We ran SCAN on aluminium niobate (AlNbO4) in #119 and found that its cell volume per atom is 11 A^3/atom.
We ran HSE06 hybrid DFT on Co3Si in #194 (+3% (10-10) biaxial strain) and found that its cell volume per atom is 10 A^3/atom.
We ran MS0 on InN4Sc2Y in #99 (+0.75% (001) biaxial strain) and found that its cell volume per atom is 13 A^3/atom.
We ran r2SCAN meta-GGA on BrCs2F4OTa in #107 and found that its cell volume per atom is 25 A^3/atom.
We ran PET-MAD-S 1.6 (machine-learned potential) on Cu4In2La in #139 and found that its cell volume per atom is 18 A^3/atom.
When Sr2Li2HfSe5 in C2/m is calculated with PET-OMAD-S (machine-learned potential), the cell volume per atom is 24 A^3/atom.
When Se2SnZn in #186 is calculated with r2SCAN+rVV10, the cell volume per atom is 26 A^3/atom.
When RuNiCu2Al4 in Pmmm is calculated with BEEF-vdW, the cell volume per atom is 13 A^3/atom.
When AgCuSb in #216 (-4.5% (001) biaxial strain) is calculated with BEEF-vdW, the cell volume per atom is 20 A^3/atom.
We ran HSE06 hybrid DFT on HfTaPt10 in C2/m (-1% biaxial strain in the (001) plane) and found that its cell volume per atom is 15 A^3/atom.
When ordered LaRuSi0.5Ge0.5 in #74 is calculated with vdW-DF3-opt2, the cell volume per atom is 21 A^3/atom.
We ran PET-MAD-S 1.6 (machine-learned potential) on IORb3 in #221 and found that its cell volume per atom is 35 A^3/atom.
When ordered PbSe0.5S0.25Te0.25 in #8 (-1% [001] uniaxial strain) is calculated with r2SCAN meta-GGA, the cell volume per atom is 30 A^3/atom.
When chalcostibite copper antimony disulfide in #62 (-0.5% (001) biaxial strain) is calculated with r2SCAN meta-GGA, the cell volume per atom is 21 A^3/atom. Experiment gives unstrained CuSbS2 (Pnma) a volume of 20.70 Å³/atom (diffraction).
When H6InKRu in #149 is calculated with MACE-MPA-0 (machine-learned potential), the cell volume per atom is 13 A^3/atom.
When Al2HfMg in #123 is calculated with DFT (PBEsol), the cell volume per atom is 18 A^3/atom.